Crystal  Space group  System  Functional  Remark  Result  experiment
zinc-blende AlP  F-43m  -0.8% biaxial strain in the (111) plane  GFN1-xTB (tight binding)  -  mean atomic volume 21 Å3/atom  -
B3N2P  I-4m2  -2.4% uniaxial strain along [110]  MS2  -  calculated Eg 1.2 eV  -
Cu2CdSiSTeSe2  Cm  -  DFT-PBEsol  -  me* 0.08 m_e  -
Sc4S2TeSeH4  C2/m  -  DD-r2SCANH  -  calculated smallest valence-to-conduction band gap at the same k-point 1.691 eV  -
VMo2S5Se  P3m1  -  DFT-r2SCAN  -  calculated Eg 0.0 eV  -
Sb2Se3  P-3m1  -  rev-vdW-DF2  -  lowest optical phonon frequency at Γ (imaginary shown as negative) 52.68 cm^-1  -
PF5  P63/mmc  at 0.5 GPa  r2SCAN+D3(BJ)  -  mean atomic volume 12 Å3/atom  -
Mn2RuAl2Ga  I4mm  -  DFT-PBEsol  -  E_form -0.3 eV atom⁻¹  -
Au4CuIn  C2/m  -  DFT-HSE06  -  mean atomic volume 17 Å3/atom  -
Ca2AgGa  Fm-3m  -  DFT-HSE06  -  density of states within about 0.2 eV of the Fermi energy 0.516 states/eV per atom; average vF 7.845 10⁵ m/s; G_VRH 21.76 GPa; VRH-averaged elastic modulus E 54.81 GPa; elastic tensor component C11 52.91 GPa; elastic tensor component C12 30.49 GPa  -
rhombohedral Ni3C  -  +2% uniaxial strain along [11-20], other dimensions held  DFT-PBEsol  -  lowest optical phonon frequency at Γ (imaginary shown as negative) 132.0 cm^-1  -
CsKPb2O3  C2  -  DFT-PBEsol  -  calculated smallest valence-to-conduction band gap at the same k-point 1.681 eV  -
zircon-type LuVO4  I41/amd  +1% uniaxial strain along [110]  DFT-r2SCAN  -  calculated smallest valence-to-conduction band gap at the same k-point 3.324 eV  unstrained LuVO4 (I41/amd): band gap 3.76 eV (optical absorption)
HgBe3S3Se  R3m  -  DD-r2SCANH  -  calculated Eg 2.6 eV  -
SrCa2LaNi  P4/mmm  -  DFT-PBEsol  -  E_form -0.1 eV atom⁻¹  -
YCd  R-3m  -  DFT (LDA)  -  density of states within about 0.4 eV of the Fermi energy 0.982 states/eV per atom  -
AgAu5In  Cm  -  PET-OMAD-S (machine-learned potential)  -  mean atomic volume 17 Å3/atom  -
ordered Ba0.75Sr0.25Si2  R32  -  DFT-r2SCAN  -  mean atomic volume 25 Å3/atom  -
AgTaF6  R-3m  -  SevenNet-l3i5 (machine-learned potential)  without LO-TO splitting  highest optical phonon frequency at Γ 660 cm^-1  -
LiH2I  Pmmn  -  PBEsol+D3(BJ)  doubtful  hole effective mass (harmonic mean over directions) 0.724 m_e  -
Sb3GaS4Te2  Cm  -  PBEsol+D3(BJ)  doubtful: it includes the strain energy of another functional's geometry  E_form -0.1 eV atom⁻¹  -
KGaO2  P63/mmc  on the lattice of KScO2  HSE06+BSE  -  real part of the complex refractive index at 589 nm with excitonic effects 2.075  -
MnP  Cmcm  -  PET-OMat-S (machine-learned potential)  -  mean atomic volume 12 Å3/atom  MnP (Pnma): volume 12.34 Å³/atom (diffraction)
Ca4BiTe2Br  I4/mmm  at 0.5 GPa  PBEsol0  without LO-TO splitting  highest optical phonon frequency at Γ 191 cm^-1  -